Pb6O(BO3)3Br (Pbcm) was studied in r²SCAN+rVV10, where its K0 equals 38 GPa.
Mg2Ir5GaB2 (P4/mbm) was studied in DFT (r2SCAN), where its K0 equals 237 GPa.
Within DFT (r2SCAN), KNbS2 (P6_3/mmc) is found to have a K0 of 78 GPa.
SrPtTeO6 (P312) was studied in DFT (r2SCAN), where its K0 equals 108 GPa.
Within r²SCAN+rVV10, NaPt2Te3 (P-3m1) is found to have a K0 of 36 GPa.
ScGeO (P4/nmm) was studied in DFT (r2SCAN), where its K0 equals 93 GPa.
FeVO4 (Cmcm) was studied in r²SCAN+U, where its K0 equals 101 GPa. In the lab, FeVO4 (P2/c) shows a bulk modulus of 174 GPa (high-pressure powder XRD).
YTaGe (P4/nmm) was studied in DFT (PBEsol), where its K0 equals 115 GPa.
Within DFT (r2SCAN), Fe13Ge2 (P-1) is found to have a K0 of 160 GPa.
KAu3In4 (P4/mmm) was studied in DFT (r2SCAN), where its K0 equals 54 GPa.
Na2CdCl4 (Pbam) was studied in DFT (r2SCAN), where its K0 equals 29 GPa.
Within DFT (r2SCAN), Ra3Ta4O12 (Im-3m) is found to have a K0 of 199 GPa.
Fe4O5 (Cmcm) was studied in DFT (r2SCAN), where its K0 equals 204 GPa. In experiments on it, the bulk modulus is 188 GPa (high-pressure Fe4O5, powder, 300 K, synchrotron XRD in diamond-anvil cell).
AcNiAl (P2_13) was studied in DFT (r2SCAN), where its K0 equals 66 GPa.
Within r²SCAN+rVV10, AuIn3P2Te2 (P-4m2) is found to have a K0 of 57 GPa.
CeZnGe2 (I4/mmm) was studied in DFT (r2SCAN), where its K0 equals 65 GPa.
Within r²SCAN+rVV10, Bi8Se9 (R-3m) is found to have a K0 of 35 GPa.
Within r²SCAN+rVV10, CaCrO4 (I41/amd) is found to have a K0 of 85 GPa. As measured, CaCrO4 (I41/amd) has a bulk modulus of 103.7 GPa (powder, energy-dispersive X-ray diffraction in a diamond anvil cell).
Within DFT (r2SCAN), Ir16ZnSi15 (Cm) is found to have a K0 of 228 GPa.
Within DFT (r2SCAN), Na4SiO4 (P-1) is found to have a K0 of 65 GPa.
Within r²SCAN+rVV10, Na3InS3 (C2/c) is found to have a K0 of 29 GPa.
Within r²SCAN+rVV10, Ba6ZrO8 (Fm-3m) is found to have a K0 of 83 GPa.
Within DFT (r2SCAN), Zr2O (P-31m) is found to have a K0 of 170 GPa.
Within DFT (r2SCAN), DyPtAl (Pnma) is found to have a K0 of 124 GPa.
Within r²SCAN+U, BiCoO(PO4) (P2_1/c) is found to have a K0 of 89 GPa.
HfSb2 (C2/m) was studied in DFT (r2SCAN), where its K0 equals 78 GPa.
Within r²SCAN+rVV10, MgBeSe2 (I-42d) is found to have a K0 of 64 GPa.
GaAsTe2 (R-3m) was studied in r²SCAN+rVV10, where its K0 equals 49 GPa.
Ti4Zn2O (C2/m) was studied in DFT (r2SCAN), where its K0 equals 138 GPa.
Within DFT (r2SCAN), Sr23Hf4SnO32 (Cmmm) is found to have a K0 of 94 GPa.
Within DFT (r2SCAN), Mn2Pd5Cu (I4/mmm) is found to have a K0 of 161 GPa.
Within DFT (r2SCAN), NiHf2N2 (P-3m1) is found to have a K0 of 137 GPa.